Simulation summary

Q: What does DFT-PBEsol give for orthorhombic NaAgH2O2 in Pma2, orthorhombic (+2.4% biaxial strain in the (010) plane)?
A: The cell length a is 6.387 Å, the b-axis lattice constant is 6.545 Å, the cell parameter along the c axis is 3.008 Å, the calculated density is 4.355 g cm⁻³, the mean nearest-neighbour distance is 1.404 Å and the minimum first-shell distance around O is 0.984 Å.

Task: estimate the DFT-PBEsol result for cubic Ir-Co compound IrCo3 in Pm-3m, cubic.
Answer: cell length a 3.573 Å

Q: What does DFT-PBEsol give for orthorhombic cobalt copper germanide CoCuGe2 in Pmn21, orthorhombic (+1% biaxial strain in the (100) plane)?
A: The cell length a is 3.430 Å, the b-axis lattice constant is 5.390 Å, the cell parameter along the c axis is 5.866 Å, the calculated density is 8.200 g cm⁻³, the mean nearest-neighbour distance is 2.347 Å and the minimum first-shell distance around Ge is 2.330 Å.

Q: What does PBE+D3(BJ) give for rhombohedral Al4C2Sn in R3m, rhombohedral (at 4 GPa)?
A: The cell length a is 3.198 Å, the cell parameter along the c axis is 34.51 Å, the calculated density is 4.087 g cm⁻³, the mean nearest-neighbour distance is 2.118 Å, the minimum first-shell distance around C is 1.868 Å and the longest C–neighbour distance in the first coordination sphere is 2.120 Å.

Task: estimate the DFT-PBE result for orthorhombic ordered Sn0.3Ge0.3Si0.4 in Imm2, orthorhombic (+1.5% biaxial strain in the (001) plane).
Answer: cell length a 4.204 Å, b-axis lattice constant 4.234 Å, cell parameter along the c axis 29.39 Å, calculated density 4.357 g cm⁻³, mean nearest-neighbour distance 2.528 Å and minimum first-shell distance around Ge 2.488 Å

As measured, unstrained Ta3AlC2 (P63/mmc) has a = 3.09, c = 19.16 Å and a density of 12.2 g/cm³ (theoretical density from lattice parameters).
Task: estimate the DFT-r2SCAN result for Ta3AlC2 MAX phase (+1% uniaxial strain along [0001]).
Answer: cell length a 3.084 Å, cell parameter along the c axis 19.39 Å, calculated density 12.35 g cm⁻³, mean nearest-neighbour distance 2.309 Å, minimum first-shell distance around Al 2.869 Å and longest Al–neighbour distance in the first coordination sphere 3.084 Å

In the lab, Li3AsO4 (Pmn21) shows a = 6.276 Å (powder X-ray diffraction, on the paper's own axes). In the lab, unstrained Li3AsO4 (orthorhombic, Pmn21) shows a density of 3.07 g/cm³ (288 K).
Task: estimate the DFT-PBEsol result for Li3AsO4 in Pmn21 (+1.2% uniaxial strain along [001]).
Answer: cell length a 6.265 Å, b-axis lattice constant 5.385 Å, cell parameter along the c axis 5.030 Å, calculated density 3.126 g cm⁻³, mean nearest-neighbour distance 1.810 Å and minimum first-shell distance around As 1.723 Å

Q: What does DFT-PBE give for GaAl2AsSb2 in P3m1?
A: The cell length a is 4.288 Å, the cell parameter along the c axis is 10.50 Å, the calculated density is 4.390 g cm⁻³ and the mean nearest-neighbour distance is 2.587 Å.

Task: estimate the PBE+D3(BJ) result for trigonal W3ReS4Se4 in P3m1, trigonal (at 4 GPa).
Answer: cell length a 3.162 Å, cell parameter along the c axis 24.05 Å, calculated density 9.428 g cm⁻³, mean nearest-neighbour distance 2.444 Å and mean bond length between the W site and its 6 nearest neighbours 2.457 Å

Task: estimate the DFT-PBE result for orthorhombic Zr-Nb-Mn compound ZrNbMn in Imma, orthorhombic (-0.8% uniaxial strain along [001]).
Answer: cell length a 5.315 Å, b-axis lattice constant 5.539 Å, cell parameter along the c axis 7.036 Å, calculated density 7.667 g cm⁻³, mean nearest-neighbour distance 2.698 Å and minimum first-shell distance around Nb 2.603 Å

Q: What does PBE+D3(BJ) give for orthorhombic P2Te3 in Pnma, orthorhombic (-2% biaxial strain in the (100) plane)?
A: The cell length a is 10.45 Å, the b-axis lattice constant is 3.762 Å, the cell parameter along the c axis is 12.67 Å, the calculated density is 5.932 g cm⁻³, the mean nearest-neighbour distance is 2.558 Å and the minimum first-shell distance around Te is 2.538 Å.

Q: What does DFT-PBE give for a sheet of GaSe?
A: The cell length a is 3.820 Å, the mean nearest-neighbour distance is 2.489 Å and the distance between the outermost atomic planes is 4.837 Å.